At the WC level, Li2AgF3 (space group P63/mcm) (remark: without LO-TO splitting) shows a highest-frequency Γ mode without LO–TO splitting of 534 1/cm. According to PET-MAD-S 1.6 (machine-learned potential), Sb4GaVS10 (space group Cm) (remark: without LO-TO splitting) has a highest-frequency Γ mode without LO–TO splitting of 462 1/cm. According to PBE, cubic CdGeLi₂ (space group Fm-3m, cubic) (remark: without LO-TO splitting) has a highest-frequency Γ mode without LO–TO splitting of 365 1/cm. At the PBEsol level, trigonal ordered SnS₀.₅Se₀.₅ (space group P3m1, trigonal) (remark: without LO-TO splitting) shows a highest-frequency Γ mode without LO–TO splitting of 221 1/cm. At the MACE-MPA-0 (machine-learned potential) level, monoclinic H₂NaO₃PTe (space group Cm, monoclinic) (remark: doubtful: it relaxed to a cell whose proportions differ from the given one's by over 8%; without LO-TO splitting) shows a highest-frequency Γ mode without LO–TO splitting of 2541 1/cm. According to PET-MAD-S 1.6 (machine-learned potential), a two-dimensional structure of ordered W₀.₅Mo₀.₅Se₂ (+1.5% in-plane uniaxial strain perpendicular to the shortest lattice vector, other dimensions fixed) (remark: without LO-TO splitting) has a highest-frequency Γ mode without LO–TO splitting of 338 1/cm. At the bond-order (force field) level, hexagonal cadmium selenide (-1.6% isotropic strain within the (0001) plane) (remark: without LO-TO splitting) shows a highest-frequency Γ mode without LO–TO splitting of 234 1/cm. According to PBEsol, IrCo2 (space group P-3m1) (remark: not the ground state; without LO-TO splitting) has a highest-frequency Γ mode without LO–TO splitting of 298 1/cm. According to PET-OMat-S (machine-learned potential), B2 TiRu (space group Pm-3m) (remark: without LO-TO splitting) has a highest-frequency Γ mode without LO–TO splitting of 214 1/cm. At the PBE+D3(BJ) level, rhombohedral lithium metaarsenite (space group R-3m, rhombohedral) (remark: without LO-TO splitting) shows a highest-frequency Γ mode without LO–TO splitting of 473 1/cm. At the r2SCAN level, monoclinic sodium hydroxide (space group P2₁/m, monoclinic) (remark: without LO-TO splitting) shows a highest-frequency Γ mode without LO–TO splitting of 3806 1/cm. According to PBEsol, cubic Ir₂MgO₄ (space group Fd-3m, cubic) (remark: without LO-TO splitting) has a highest-frequency Γ mode without LO–TO splitting of 570 1/cm. At the PW91 level, trigonal ordered Cd₀.₅Hg₀.₅S₀.₅Te₀.₅ (space group P3m1, trigonal) (-1% isotropic strain within the (0001) plane) (remark: without LO-TO splitting) shows a highest-frequency Γ mode without LO–TO splitting of 250 1/cm. According to PET-OMat-S (machine-learned potential), rhombohedral Bi₂FeO₆Sc (space group R3, rhombohedral) (remark: without LO-TO splitting) has a highest-frequency Γ mode without LO–TO splitting of 632 1/cm. According to PET-OMAD-S+D3(BJ) (machine-learned potential), beta-gallium(II) sulfide (space group P6₃/mmc, hexagonal) (+4.5% isotropic strain within the (0001) plane) (remark: without LO-TO splitting) has a highest-frequency Γ mode without LO–TO splitting of 337 1/cm. Experimentally, unstrained GaS (β, P63/mmc) has a highest zone-centre phonon of 360.6 cm⁻¹ (single crystal, 298 K, A1g, highest Raman-active mode, Raman scattering). According to PET-MAD-S 1.6 (machine-learned potential), Pt2SnSi (space group Pmc21) (remark: without LO-TO splitting) has a highest-frequency Γ mode without LO–TO splitting of 398 1/cm. According to PET-MAD-S 1.6 (machine-learned potential), YPt2InBi (space group P4/nmm) (remark: doubtful: it relaxed to a cell whose proportions differ from the given one's by over 8%; without LO-TO splitting) has a highest-frequency Γ mode without LO–TO splitting of 207 1/cm. At the PBEsol level, trigonal ordered Cd₀.₅Zn₀.₅Te (space group P3m1, trigonal) (remark: without LO-TO splitting) shows a highest-frequency Γ mode without LO–TO splitting of 175 1/cm. According to PBEsol, a sheet of CrMoO6 (remark: without LO-TO splitting) has a highest-frequency Γ mode without LO–TO splitting of 1068 1/cm. According to MEAM (force field), hexagonal titanium (space group P6/mmm, hexagonal) (remark: without LO-TO splitting) has a highest-frequency Γ mode without LO–TO splitting of 254 1/cm. At the PET-OMAD-S (machine-learned potential) level, tetragonal GaIn₂Sb₃ (space group I-4m2, tetragonal) (remark: without LO-TO splitting) shows a highest-frequency Γ mode without LO–TO splitting of 199 1/cm. At the LAK level, zincblende gallium antimonide (space group F-43m, cubic) (remark: without LO-TO splitting) shows a highest-frequency Γ mode without LO–TO splitting of 237 1/cm. Experiment gives it a highest zone-centre phonon of 226 cm⁻¹ (by Raman scattering, on a bulk sample). According to PET-OMat-S (machine-learned potential), orthorhombic titanium dioxide (space group Pnma, orthorhombic) (sheared by +0.75% between the [100] and [001] axes) (remark: without LO-TO splitting) has a highest-frequency Γ mode without LO–TO splitting of 977 1/cm. In experiments on unstrained TiO2 (rutile, P42/mnm), the highest zone-centre phonon is 826 cm⁻¹ (single crystal, B2g mode). At the PBE level, tetragonal lanthanum tantalate (space group P-4m2, tetragonal) (remark: without LO-TO splitting) shows a highest-frequency Γ mode without LO–TO splitting of 626 1/cm. As measured, LaTaO4 (P21/c) has a highest zone-centre phonon of 832 cm⁻¹ (polycrystal, 97.5% dense, infrared reflectivity fit).